Within PBEsol, Mo5W (P2/m, monoclinic) (uniaxially strained by -1.5% along [100], zero transverse strain) is found to have an average nearest-neighbour interatomic distance of 2.676 Å, a shortest Mo nearest-neighbour distance of 2.676 Å and a maximum distance from Mo to its first-shell neighbors of 2.716 Å. Pb6SSe3Te2 (Pm, monoclinic) (uniaxial [001] strain of +1.5%) was studied in PBEsol (remark: doubtful: the gap is so narrow that the bands may be inverted), where its electron effective mass m* equals 0.12 m_e. Within PBEsol, In2ZnS4 (I-4, tetragonal) is found to have a V/N of 23.3 Å^3/atom. As measured, In2ZnS4 (R3m) has a volume of 22.65 Å³/atom (diffraction). HfSiO4 (R-3m) was studied in SCAN, where its calculated smallest valence-to-conduction band gap at the same k-point equals 4.324 eV.